[SCAN+rVV10] MgZn3S4 (P3m1): theoretical maximum bandgap in the neighbourhood of the Fermi energy = 2.786 eV, theoretical HOMO-LUMO energy gap ΔEHL = 2.786 eV; vs experiment: Zn0.75Mg0.25S (alloy, P63mc): band gap 3.95 eV (film, 300 K, optical transmission)
[r2SCAN meta-GGA] Ta3NbC(110) surface (C2/m, monoclinic), film 9.4 angstroms in thickness: density of states N(E) averaged over approximately EF ± 0.2 eV = 0.824 states/eV per atom
[r2SCAN meta-GGA] Ba2OsRhO6 (R-3): calculated density = 8.353 g/cc, ⟨dNN⟩ = 2.134 Å, a = 5.732 Å, lattice parameter c = 13.91 Å, mean nearest-neighbour (NN) distance of barium for a coordination number of 9 = 2.800 Å
[r2SCAN meta-GGA] α-Zn3V2O8, Zr atom occupying a vanadium lattice site (Zr_V), 1 in every 4 substituted: a = 6.076 Å, unit-cell parameter b = 11.78 Å, lattice parameter c = 8.328 Å, average distance from the dopant site to its 4 nearest neighbors = 1.980 Å, change in average atomic volume = 3.564 %
[optPBE-vdW] TaNb3Ru4 (I4/mmm, tetragonal) (remark: doubtful: the cell and its end members may not have kept one structure): energy of mixing ΔE_mix (reference states: TaRu and NbRu, both in space group P4/mmm) = -0.412 meV per atom
[r2SCAN meta-GGA] Ag2Cu5 (I4/mmm, tetragonal): density of states N(E) averaged over approximately EF ± 0.2 eV = 0.283 states/eV per atom
[SevenNet-l3i5 (machine-learned potential)] BaTa5O8 (P4/m), neutral O vacancy (site 2 of 2), 28-atom cell, from the pure elements: formation energy E_f = 6.00 eV
[r2SCAN meta-GGA] ZnIn2GeN4(100) surface (I-42m, tetragonal), film 9.5 angstroms in thickness: E_vac − EF = 5.76 eV
[DFT (PBEsol)] Ba2Cd(110) surface (I4/mmm, tetragonal), film 8.9 angstroms in thickness: density of states N(E) averaged over approximately EF ± 0.2 eV = 1.161 states/eV per atom
[HISS] Mg2ZnS2Se(110) surface (Cmc21, orthorhombic), film 18.0 angstroms in thickness: electron affinity (EA) = 3.02 eV
[DFT (PBEsol)] BaInCrF6 (P3m1, trigonal), neutral Cr monovacancy (V_Cr), 54 atoms/cell (remark: doubtful: the moment doesn't fit the electron count, so bands are partly filled on this k-mesh): theoretical maximum bandgap in the neighbourhood of the Fermi energy = 1.532 eV, theoretical HOMO-LUMO energy gap ΔEHL = 0.000 eV
[HSE06 hybrid DFT] hexagonal WSi2 (P6222), Na substituting for W, 1 in 9: theoretical HOMO-LUMO energy gap ΔEHL = 0.000 eV
[HSE06 hybrid DFT] MgAg3Ga3, (10-11)-cut slab, approximately 13 Å thick, indexed in the ordered unit cell, with Cu on the outermost Ag sites: E_vac − EF = 4.31 eV
[r2SCAN meta-GGA] Zn3Al2S5Se (R3), neutral Se-on-S antisite (site 1 of 3), 33-atom cell: mean outward NN displacement Δr around the defect = 0.087 Å, maximum host-atom displacement Δr_max = 0.091 Å
[r2SCAN meta-GGA] Hf4GeC2P (P-6m2, hexagonal), Si atom occupying a C lattice site (Si_C), 1 in every 8 substituted: a = 3.408 Å, lattice parameter c = 12.71 Å, average distance from the dopant site to its 6 nearest neighbors = 2.476 Å, change in average atomic volume = 2.955 %
[DFT-LDA] Hf5RuRh4 (P4/mmm, tetragonal) (remark: doubtful: it includes the strain energy of another functional's geometry): E_f = -0.84 eV per atom
[r2SCAN meta-GGA] ε-TiO, Cr atom occupying a Ti lattice site (Cr_Ti) (3-fold site), 1 in every 18 substituted: a = 4.983 Å, lattice parameter c = 2.860 Å, average distance from the dopant site to its 3 nearest neighbors = 1.978 Å, change in average atomic volume = -0.070 %
[DFT (PBEsol)] Zr3C2Si (P63/mmc), neutral O interstitial, 36-atom cell, from the pure elements: formation energy E_f = -3.08 eV
[r2SCAN meta-GGA] La2Pd4Ga3Si (C222, orthorhombic): a = 6.193 Å, unit-cell parameter b = 6.248 Å, lattice parameter c = 9.981 Å
[r2SCAN meta-GGA] PdNiCuGa (I-4m2, tetragonal), Si atom occupying a Ga lattice site (Si_Ga), 1 in every 8 substituted: a = 3.838 Å, lattice parameter c = 6.793 Å, average distance from the dopant site to its 12 nearest neighbors = 2.583 Å, change in average atomic volume = -0.531 %
[DFT (PBEsol)] RuAl6 (Cmcm), Sb substituting for Al (site 3 of 3), 1 in 24: ΔE_sub = 1.40 eV
[TASK] Co2Ni6SiGe3 (Pm): density of states N(E) averaged over approximately EF ± 0.4 eV = 0.553 states/eV per atom
[r2SCAN+SOC] 9R-BaRuO3, La atom occupying a Ba lattice site (La_Ba) (site 2 of 2), 1 in every 6 substituted: density of states N(E) averaged over approximately EF ± 0.4 eV = 0.564 states/eV per atom
[DFT (PBEsol)] MnAu3 (I4/mmm), (100) surface, 6.0 Å film: net magnetization = 1.08 Bohr magnetons per atom
[sX-LDA] chalcopyrite AgInTe2: theoretical maximum bandgap in the neighbourhood of the Fermi energy = 0.747 eV, theoretical HOMO-LUMO energy gap ΔEHL = 0.747 eV; vs experiment: band gap 0.96 eV (chalcopyrite)
[r2SCAN meta-GGA] InGaAl2N4 (Amm2, orthorhombic), neutral Ga monovacancy (V_Ga), 32 atoms/cell: mean outward NN displacement Δr around the defect = 0.281 Å, maximum host-atom displacement Δr_max = 0.296 Å
[HSE06+D3(BJ)] W3ReSSe7 (P1, triclinic), vanadium atom occupying a W lattice site (next to 2 S and 4 Se), 1 in every 6 substituted (remark: doubtful: the cell's symmetry or starting geometry may have kept it from a lower structure): ΔE_sub = -0.87 eV
[r2SCAN meta-GGA] Pd7Cu2 (P-31m, trigonal), neutral Cu monovacancy (V_Cu), 27-site supercell, μ_Pd at the Pd-rich limit: formation energy E_f = 1.25 eV
[BLYP] SnGe3 (Pmm2), (110) surface, 10.6 Å film, hydrogen-capped: ionization potential (IP) = 4.34 eV
[HSE06 hybrid DFT] CaSc2O4 (I41/amd), Se substituting for O, 1 in 16: ΔE_sub = 3.91 eV
[HISS] IrCo2(11-20) surface (P-6m2, hexagonal), film 5.2 angstroms in thickness (remark: not the ground state; doubtful: the run may have ended in a false, metastable or unconverged electronic or spin state): electron spin polarization in an energy window around EF = 44.91 %, max. atomic spin moment ms = 2.270 μB
[HSE06+D3] GaBNP (C2/m, monoclinic), 2D form, 5 monolayers: ionization potential (IP) = 5.86 eV